Computed values

1. Mg2MnI6 (C2/m, no. 12): DFT-LDA cell volume per atom 32 Å³ per atom
2. monoclinic WO3 (P2_1/c, no. 14), +1% uniaxial strain along [010]: PET-MAD-S 1.6 (machine-learned potential) cell volume per atom 14 Å³ per atom [experiment: unstrained WO3 (P21/c): volume 13.22 Å³/atom (diffraction)]
3. AuAlSeS (Pma2, no. 28): rVV10 electron effective mass 0.42 m₀
4. AgCr4NiS8 (F-43m, no. 216): DFT (r2SCAN) (remark: doubtful) second-order elastic constant C44 41.60 GPa, highest spin moment of any atom 2.809 μB, Poisson's ratio (Hill) 0.330, speed of sound (longitudinal, polycrystalline) 5.697 km/s, transverse sound velocity v_t of the polycrystalline aggregate 2.869 km/s, Debye temperature from elastic wave velocities 366.9 K
5. LiRu2Si (Fm-3m, no. 225), on the lattice of LiCo2Si: HISS theoretical band-gap energy 0.0 eV
6. BaCa2Y (P4/mmm, no. 123): DFT (r2SCAN) cell volume per atom 44 Å³ per atom
7. BaMg2SeS2 (Immm), +3% uniaxial strain along [001], other dimensions held: optB88-vdW theoretical band-gap energy 1.8 eV
8. Pt3S2Se4 (P-3m1, no. 164): rev-vdW-DF2 lowest zone-center optical phonon frequency (negative if imaginary) 28.80 cm⁻¹
9. Ti6InBi (P-6m2): hybrid DFT (HSE06) lowest zone-center optical phonon frequency (negative if imaginary) 81.00 cm⁻¹
10. HfZrTiTeSe5 (P1, no. 1): BEEF-vdW cell volume per atom 27 Å³ per atom
11. CaTi2Pt2 (I4/mmm): DFT (r2SCAN) (remark: without LO-TO splitting) highest Γ-point phonon frequency 301 cm⁻¹
12. pyrite-type MgO2, -3% biaxial strain in the (001) plane: DFT (r2SCAN) lowest zone-center optical phonon frequency (negative if imaginary) 215.8 cm⁻¹